Computed values

Compound & Symmetry & Functional & Calculated band gap [eV] & lab value \\
\hline
AgSbO$_{3}$ (silver antimonate) & R$\bar{3}$c & HSE03 & 0.74 & AgSbO3 (ilmenite, R-3): band gap = 2.5 eV (ceramic, 300 K, spectroscopic ellipsometry) \\